Computed values

Crystal & Symmetry & System & Method & Volume [Å³/atom] & measured \\
\hline
orthorhombic Mn$_{5}$FeC$_{2}$ & Pmn2$_{1}$, #31 & - & SevenNet-l3i5 (machine-learned potential) & 9.2 & - \\
orthorhombic Lu$_{2}$S$_{3}$ & Pnma, #62 & +2% uniaxial strain along [001] & PBEsol & 19.7 & - \\
orthorhombic ZrPdSi & Pnma, #62 & - & PET-MAD-S 1.6+D3(BJ) (machine-learned potential) & 16.2 & - \\
trigonal ordered Cd$_{0.75}$Zn$_{0.25}$Se$_{0.25}$Te$_{0.75}$ & P3m1, #156 & - & PET-OMat-S (machine-learned potential) & 33.0 & - \\
rhombohedral Hf & R-3m, #166 & - & SevenNet-0 (machine-learned potential) & 22.5 & Hf (P63/mmc): volume 22.35 Å³/atom (diffraction) \\
CN2Ti2W & I4mm, #107 & at 8 gigapascals & PBEsol & 9.5 & - \\
trigonal ordered Na$_{0.5}$Li$_{0.5}$ScS$_{2}$ & P3m1, #156 & - & r2SCAN & 19.2 & - \\
hemusite (Cu$_{6}$SnMoS$_{8}$) & - & at 2 GPa & PBEsol & 18.7 & - \\